First-principles data

When MgCdIn4O8 in F-43m is calculated with HSE06@PBE, the calculated E_gap is 2.7 eV.

When a 2D form of antimony trichloride (SbCl₃) is calculated with DFT (LDA), the average electron effective mass is 0.66 mₑ.

We ran DFT (PBEsol) on Hf5CAs4 in R-3m and found that its ΔH_f is -0.9 eV atom⁻¹.

We ran HSE06@PBE on CdSiO3 in C2/m and found that its calculated E_gap is 3.8 eV. Measurements on CdSiO3 (P21/c) find a band gap of 5.1 eV (powder, 10 K, synchrotron UV-VUV luminescence excitation edge).